[PBE] tetragonal MgMnS₂ in P-4m2: transverse sound velocity vt of the polycrystalline aggregate = 2.620 km/s, Debye characteristic temperature from elastic data = 313.1 K
[PBE] hexagonal BaVSe₃, biaxial ε∥ = -1%, (0001) plane: cell volume per atom = 25 A^3/atom; vs observed: unstrained BaVSe3 (P63/mmc): volume 24.87 Å³/atom (diffraction)
[PBEsol] orthorhombic CsAuSe in Cmcm, biaxial ε∥ = +0.75%, (001) plane: lattice parameter a = 7.193 angstrom, b = 8.678 angstrom, c lattice constant = 6.861 angstrom, mass per unit volume = 6.341 g/cm3, average nearest-neighbor distance ⟨dNN⟩ = 2.818 angstrom, shortest Se–neighbor distance in the first coordination shell = 2.423 angstrom; vs observed: CsAuSe (Cmcm): a = 7.165, b = 8.625, c = 6.862 Å (diffraction, on the paper's own axes)
[PBEsol] ThReB4 in Cmmm, +1% biaxial strain in the (001) plane: cell volume per atom = 11 A^3/atom